Computed values

DFT-PBEsol predicts that Sn2AgCa [#129] has a bulk modulus B of 51 GPa.
DFT-r2SCAN predicts that NbAg3 [Fm-3m] has a bulk modulus B of 140 GPa.
SevenNet-l3i5 (machine-learned potential) predicts that Pt2Co3Fe3 [#69] has a bulk modulus B of 246 GPa.
DFT-PBEsol gives In2Co [#225] a bulk modulus B of 99 GPa.
DFT-PBEsol gives ordered AlP0.8As0.2 [#166] a bulk modulus B of 104 GPa.
DFT-HSE06 gives Fe2LaSi [#194] (remark: doubtful: the cell isn't fully relaxed) a bulk modulus B of 75 GPa.
PET-MAD-S 1.6 (machine-learned potential) gives Zn3N2 [R-3c] a bulk modulus B of 153 GPa.
DFT-HSE06 predicts that BaSrScFeO6 [F-43m] (remark: not the ground state) has a bulk modulus B of 160 GPa.
DFT-r2SCAN gives HgMgRb2F6 [#225] a bulk modulus B of 69 GPa.
PET-MAD-S 1.6 (machine-learned potential) predicts that SnPt6Ta [#123] has a bulk modulus B of 180 GPa.
DFT-PBEsol gives Ga5Ir2Ba [#71] (same cell size and shape as BaNi2Ga5) a bulk modulus B of 118 GPa.
PET-OMAD-S (machine-learned potential) predicts that Hg3MgTeSe3 [#8] has a bulk modulus B of 44 GPa.
SevenNet-l3i5 (machine-learned potential) predicts that Nb3Si5C8 [P3m1] has a bulk modulus B of 194 GPa.
MACE-MPA-0 (machine-learned potential) predicts that Ru6AgPt [#10] (same cell size and shape as CoAgRu6) has a bulk modulus B of 314 GPa.
rVV10 predicts that SnH3BrClF [#62] has a bulk modulus B of 6 GPa.
PET-OMat-S (machine-learned potential) gives SnZnZr4C2 [#187] a bulk modulus B of 110 GPa.
PET-OMAD-S (machine-learned potential) predicts that InSr [#194] has a bulk modulus B of 21 GPa.
PET-OMat-S (machine-learned potential) predicts that Y4Sb3Se [#25] has a bulk modulus B of 58 GPa.
SevenNet-l3i5 (machine-learned potential) predicts that Pb4CdSeTe4 [#44] has a bulk modulus B of 33 GPa.
DFT-r2SCAN predicts that TaWCo3Al3 [Pmm2] (remark: doubtful) has a bulk modulus B of 183 GPa.
MACE-MPA-0 (machine-learned potential) predicts that SnCoLaN [#129] has a bulk modulus B of 97 GPa.
PET-OMat-S (machine-learned potential) predicts that WNiAs2 [#194] (same cell size and shape as NiWP2) has a bulk modulus B of 297 GPa.
MACE-MPA-0 (machine-learned potential) gives plutonium antimonide [#194] a bulk modulus B of 49 GPa. When PuSb (Fm-3m) is measured, the bulk modulus is 68 GPa.
DFT-HSE06 gives MgSr2Se3 [#164] (same cell size and shape as Sr2MgS3) a bulk modulus B of 82 GPa.